At the PBE+U level, CsK2V8O17 (Cm, monoclinic) shows a max. atomic spin moment m_s of 1.840 μB.
According to vdW-DF, MnFeCo3Ni3 (P-4m2, tetragonal) has a DOS near E_F (about ±0.2 eV) of 1.115 states/eV per atom, a spin polarization ratio near the Fermi energy of -6.00 % and a max. atomic spin moment m_s of 2.853 μB.
At the DFT (PBE) level, YGaO3 (R-3c, rhombohedral) (using the YAlO3 cell parameters) shows an average nearest-neighbor distance ⟨d_NN⟩ of 1.974 Å and an average distance from the Ga site to its 6 nearest neighbors of 1.925 Å.
At the DFT (PBEsol) level, ZrSi2N4 (R3m) (+3.6% biaxial strain in the (0001) plane, other dimensions held) shows a static dielectric constant ε_0 of 39.0.
At the DFT (PBEsol) level, LiAgCl2 (R-3m, rhombohedral) (-3% [0001] uniaxial strain) shows a hole effective mass (harmonic mean over directions) of 0.982 m_0, an elastic strain energy of 1.720 meV per atom and a tension-positive uniaxial stress of -0.944 GPa.
According to RPBE, CsAlSiO4 (C2, monoclinic) (remark: doubtful: it includes the strain energy of another functional's geometry) has a total energy with respect to the Pna21-ordered phase of 15.35 meV per atom.
According to PET-OMat-S (machine-learned potential), rock-salt ScN (Fm-3m) has a mean atomic volume of 11.5 Å3/atom. Experimentally, it has a volume of 10.94 Å³/atom (diffraction).
At the PBE0 level, HfZrO4 (HZO) (P-42_1m, tetragonal) shows a calculated min. direct gap of 6.115 eV.
According to HSE06@PBE, orthorhombic RbH2PO4 (Fdd2) has a calculated min. direct gap of 6.925 eV.
At the r2SCAN meta-GGA level, TaNb3Si3Ge (Pm, monoclinic) (+2.4% [001] uniaxial strain) shows a calculated band-gap energy of 0.00 eV.
According to DFT-LDA, TiPtNi2Si4 (Pm, monoclinic) (remark: doubtful: the average over energy may be far from the value at the Fermi level itself, and can even change the other way) has a DOS near E_F (about ±0.2 eV) of 0.581 states/eV per atom.
At the PET-OMAD-S+D3(BJ) (machine-learned potential) level, HfCl4 (hafnium tetrachloride) (P2/c, monoclinic) (-1% [001] uniaxial strain) shows a mean atomic volume of 25.3 Å3/atom. As measured, unstrained HfCl4 (P2/c) has a volume of 27.35 Å³/atom (diffraction).
According to MACE-MPA-0 (machine-learned potential), TiVO4 (I-4m2) has a second-order elastic constant C11 of 193.1 GPa, a second-order elastic constant C12 of 224.1 GPa, a second-order elastic constant C13 of 133.6 GPa, a second-order elastic constant C33 of 183.7 GPa and a second-order elastic constant C44 of 10.32 GPa.
According to RPBE, SrNi2As2 (I4/mmm, tetragonal) ((001) plane strained biaxially by +2%) has a lowest optical-branch frequency at the BZ center (negative for an imaginary mode) of -74.64 cm^-1.
According to MACE-MPA-0 (machine-learned potential), InGaAlN3 (P3m1) (-1.2% uniaxial strain along [0001]) has an elastic strain energy of 1.902 meV per atom and a tension-positive uniaxial stress of -4.043 GPa.
According to DFT (PBE), Li4CoF7 (F-43m) has a formation enthalpy of -2.55 eV/atom.
According to DFT (PBE), SnCSi2O8 (C2) (-2.25% biaxial strain in the (001) plane, other dimensions held) has a conduction-band effective mass of 0.64 m_0.
At the r2SCAN meta-GGA level, olivine-type lithium nickel phosphate shows a max. atomic spin moment m_s of 1.720 μB. Experiment gives it an ordered moment of 2.2 μB (for Ni, give or take 0.2, at 5 K, by neutron diffraction, on a single crystal).
According to DFT-LDA, LiIn (Pm-3m) has an average v_F of 12.49 10⁵ m/s and an energy difference ΔE with respect to the Fd-3m phase of -6.46 meV per atom.
At the DFT (PBEsol) level, Ba2HfZrO6 (P4/mmm) (at 1.5 GPa) shows a lowest optical-branch frequency at the BZ center (negative for an imaginary mode) of 82.61 cm^-1, an average high-frequency dielectric constant of 4.831, an isotropically averaged refractive index n(λ → ∞) of 2.198 and an extraordinary minus ordinary refractive index of -0.001.
According to RPBE, Ni2GeSi (Pmc2_1, orthorhombic) (remark: doubtful: it includes the strain energy of another functional's geometry) has a formation enthalpy of -0.31 eV/atom.
At the DFT (PBE) level, PtPdNi2Si4 (Pm, monoclinic) ((010) plane strained biaxially by -3.6%) shows a DOS near E_F (about ±0.2 eV) of 0.317 states/eV per atom, an elastic strain energy of 17.63 meV per atom and an average in-plane stress (tensile positive) of -6.062 GPa.
At the DFT (PBEsol) level, MnTe (manganese telluride) (P6_3/mmc, hexagonal) (-1% [11-20] uniaxial strain) (remark: not the ground state; doubtful) shows a total magnetic moment per atom of 1.84 μ_B/atom.
According to DFT (PBEsol), FePO4 (Cmcm) (-2% biaxial strain in the (001) plane) (remark: doubtful: the average over energy may be far from the value at the Fermi level itself, and can even change the other way) has a DOS near E_F (about ±0.4 eV) of 0.271 states/eV per atom and a spin polarization ratio near the Fermi energy of -20.31 %.
According to GFN1-xTB (tight binding), W2S3Se (Cm) has a total energy with respect to the Pmn21-ordered phase of 8.264 meV per atom.
At the PET-MAD-S 1.6+D3(BJ) (machine-learned potential) level, 1T-HfSe2 (P-3m1) (remark: without LO-TO splitting) shows a highest phonon wavenumber at q = 0 (without LO–TO splitting) of 231 cm^-1.
According to r2SCAN meta-GGA, ZnInAlO4 (Imma, orthorhombic) (-3% [010] uniaxial strain) has a conduction-band effective mass of 0.28 m_0.
According to PBE+D3(BJ), MoReS3Se (P3m1, trigonal) (-3% equibiaxial strain in (0001), other strain components zero) has an average nearest-neighbor distance ⟨d_NN⟩ of 2.405 Å, a shortest Mo–neighbor distance in the first coordination shell of 2.377 Å and a distance from Mo to its farthest first-shell neighbor of 2.378 Å.
At the DFT-LDA level, argutite (germanium dioxide) shows a hole effective mass (harmonic mean over directions) of 1.255 m_0.
According to DFT (PBEsol), CdS (cadmium sulfide) (P6_3mc, hexagonal) (using the CdSe cell parameters) (remark: without LO-TO splitting) has a highest phonon wavenumber at q = 0 (without LO–TO splitting) of 245 cm^-1. In the lab, CdS (F-43m) shows a highest zone-centre phonon of 246 cm⁻¹ (film, 4.1 nm, 100 K, in situ resonant Raman).
At the PET-OMAD-S (machine-learned potential) level, TiC (titanium carbide) (P6_3mc, hexagonal) shows a mean atomic volume of 11.7 Å3/atom. Experiment gives TiC (Fm-3m) a volume of 10.13 Å³/atom (diffraction).
According to GFN1-xTB (tight binding), SiGe (R-3m, rhombohedral) (+2% [11-20] uniaxial strain) has a lowest optical-branch frequency at the BZ center (negative for an imaginary mode) of 64.48 cm^-1.